DFT results

* AgCuS (silver copper sulfide) [Pnma]: HSE06+D3 calculated direct band gap 1.48 eV, calculated energy gap including spin-orbit interaction 1.45 eV, crystallographic density Dx 6.78 g/cc, energy relative to the most stable decomposition products 3 meV/atom [observed: AgCuS (room-temperature orthorhombic (beta), Cmc21): band gap 1.25 eV (powder, 300 K, diffuse reflectance), band gap 0.9 eV (optical diffuse reflectance); AgCuS (stromeyerite, Cmcm): density 6.33 g/cm³ (calculated from X-ray cell)]
* Fe₅Al₄ [I4/mmm]: DFT-r2SCAN shear modulus μ 61 GPa, elastic modulus (E) 159 GPa
* (100) CoNbTe₂ surface [P2₁/c]: r2SCAN+rVV10 vacuum work function 4.5 eV
* (011̄2) Ag₆CdF₁₂ surface [R3̄]: DFT-r2SCAN specific surface energy 0.3 J/m2
* GaV₃O₉ [C2/c]: DFT-r2SCAN crystallographic density Dx 3.12 g/cc, energy relative to the most stable decomposition products 5 meV/atom, E_coh per atom 5.67 eV atom⁻¹
* NbNiAl [Amm2]: DFT-r2SCAN (remark: the magnetic order is undecided) magnetic moment per atom 0.2 μB/atom
* GdFeSi [P4/nmm]: DFT-r2SCAN shear modulus μ 52 GPa, elastic modulus (E) 129 GPa
* CuV2O6 [P-1]: DFT-r2SCAN crystallographic density Dx 3.93 g/cc, energy relative to the most stable decomposition products -5 meV/atom, E_coh per atom 5.49 eV atom⁻¹